Computed values

Task: estimate the HISS result for tetragonal LuSbO4 [I4_1/a, #88] (on the lattice of LaSbO4).
Answer: calculated band gap 4.78 eV

Q: What does r2SCAN+D3(BJ) give for monoclinic TiZrTe4Br4 [C2, #5]?
A: The lowest optical phonon at the zone centre (negative if imaginary) is 50.91 cm⁻¹.

Task: estimate the hybrid DFT (HSE06) result for TiGaSi [Cmcm] (+0.8% uniaxial strain along [010]).
Answer: volume 14.9 Å³/atom

Q: What does DFT (r2SCAN) give for KZrF5 [Immm] (-0.5% biaxial strain in the (001) plane) (remark: without LO-TO splitting)?
A: The highest zone-center phonon frequency is 598 cm-1.

Task: estimate the DFT (r2SCAN) result for ZrRu2Si [Fm-3m].
Answer: lowest optical phonon at the zone centre (negative if imaginary) 218.5 cm⁻¹, mean lattice thermal conductivity at 300 K 15.93 W/(m K) and mean lattice thermal conductivity at 300 K with a single isotope of each element 18.04 W/(m K)

Q: What does DFT (PBEsol) give for Rb2HfBr4I2 [C2/m] (+2.4% uniaxial strain along [010])?
A: The lowest optical phonon at the zone centre (negative if imaginary) is 15.99 cm⁻¹, the mean electronic relative permittivity is 3.708 and the long-wavelength refractive index (mean over directions) is 1.926.

Task: estimate the non-SCC DFTB (tight binding) result for pyrite-type silicon dioxide [Pa-3, #205].
Answer: lowest optical phonon at the zone centre (negative if imaginary) 371.1 cm⁻¹

Q: What does MACE-MPA-0 (machine-learned potential) give for CrIr2 [C2/m]?
A: The elastic Debye temperature is 443.1 K.

Q: What does TM give for rhombohedral CrSbF6 [R-3, #148]?
A: The net magnetic moment is 0.38 μB/atom.

Q: What does PET-OMat-S (machine-learned potential) give for trigonal Pb3Sn3Si2 [P3m1, #156] (-0.5% biaxial strain in the (0001) plane)?
A: The energy relative to the unstrained cell is 0.345 meV/atom and the mean in-plane stress, positive in tension is -0.326 GPa.

Q: What does DFT-LDA give for 1T-tantalum diselenide (-1% uniaxial strain along [1-100])?
A: The volume is 20.2 Å³/atom.
As measured, unstrained TaSe2 (P63/mmc) has a volume of 21.75 Å³/atom (diffraction).

Q: What does DFT (PBEsol) give for monoclinic La2Ba2O2Se3 [C2/m, #12]?
A: The bulk modulus is 45 GPa.

Q: What does DFT (r2SCAN) give for tetragonal AuPdSrSi2 [I-4m2, #119]?
A: The volume is 19.1 Å³/atom.

Q: What does DFT (PBEsol) give for CuGe2Bi3 [Imm2]?
A: The density of states within about 0.2 eV of the Fermi level is 0.221 states/eV per atom, the shear modulus (Hill average) is 14.35 GPa, the Young's modulus (Hill average) is 39.18 GPa, the Poisson's ratio (Hill average) is 0.365, the longitudinal speed of sound in a polycrystal is 2.980 km/s and the transverse speed of sound in a polycrystal is 1.373 km/s.

Task: estimate the DFT (r2SCAN) result for hexagonal AlAu2Ca [P6_3/mmc, #194].
Answer: formation energy -0.71 eV/atom

Task: estimate the GW (G0W0@r2SCAN) result for Al2TeSe [R3m].
Answer: calculated band gap 2.03 eV